SnPdCe in P-62m by DFT (r2SCAN) -> bulk modulus 89 GPa
AgCuRh in P4/nmm by DFT (r2SCAN) -> bulk modulus 159 GPa
ULi6KO6 in R-3m by r2SCAN+U -> bulk modulus 91 GPa
potassium bromate in R3m by DFT (r2SCAN) -> bulk modulus 22 GPa [measured: bulk modulus 18.8 GPa (powder, high-pressure X-ray diffraction)]
FeCrNb in Amm2 by DFT (r2SCAN) -> bulk modulus 178 GPa
Al2ZrSc3 in P4/mmm by DFT (r2SCAN) -> bulk modulus 80 GPa
MnTaSi in Amm2 by DFT (r2SCAN) -> bulk modulus 168 GPa
CdMgTeSe in Cc by r2SCAN+rVV10 -> bulk modulus 46 GPa
SnZnZr4 in P4/mcc by DFT (r2SCAN) -> bulk modulus 107 GPa
AlMo4W in C2/m by DFT (r2SCAN) -> bulk modulus 243 GPa
MgMnSi in P4/nmm by DFT (r2SCAN) -> bulk modulus 71 GPa
Y5AgSi2 in I4/mcm by DFT (r2SCAN) -> bulk modulus 66 GPa
Sc2YTe in Cmcm by r2SCAN+rVV10 -> bulk modulus 68 GPa
Sr2EuRuO6 in P21/c by DFT (r2SCAN) -> bulk modulus 141 GPa
Pt5Sr in P6/mmm by DFT (r2SCAN) -> bulk modulus 176 GPa
Mg2NiAu in P4/mmm by DFT (r2SCAN) -> bulk modulus 92 GPa
PaLiAsN in P4/nmm by DFT (r2SCAN) -> bulk modulus 95 GPa
GaCr3N in P-4m2 by DFT (r2SCAN) -> bulk modulus 128 GPa
LaScNi2Sn2 in P-3m1 by DFT (r2SCAN) -> bulk modulus 93 GPa
Fe3PdN in Pm-3m by DFT (r2SCAN) -> bulk modulus 206 GPa
Ti2ZrO in Cmmm by DFT (r2SCAN) -> bulk modulus 152 GPa
AlPt6Mn in P4/mmm by DFT (r2SCAN) -> bulk modulus 236 GPa
AuAg2Sc3 in P4/mmm by DFT (r2SCAN) -> bulk modulus 97 GPa
Ce2PdS4 in Fdd2 by DFT (r2SCAN) -> bulk modulus 70 GPa
FeYbB4 in Pbam by DFT (r2SCAN) -> bulk modulus 195 GPa
Sn4CuFeSr2 in Amm2 by DFT (r2SCAN) -> bulk modulus 53 GPa
Cr3Ca8N8 in C2/m by DFT (r2SCAN) -> bulk modulus 81 GPa
InCsSe2 in C2/c by r2SCAN+rVV10 -> bulk modulus 24 GPa
phosphorus oxynitride in P1 by DFT (r2SCAN) -> bulk modulus 57 GPa [measured: PON (alloy, I-42d): bulk modulus 71 GPa (X-ray diffraction in a diamond anvil cell to 48 GPa)]
SnMn4Nb in F-43m by DFT (r2SCAN) -> bulk modulus 88 GPa
SnGa2Ag2 in C2/m by DFT (r2SCAN) -> bulk modulus 66 GPa
Sc3P in Pnma by DFT (r2SCAN) -> bulk modulus 78 GPa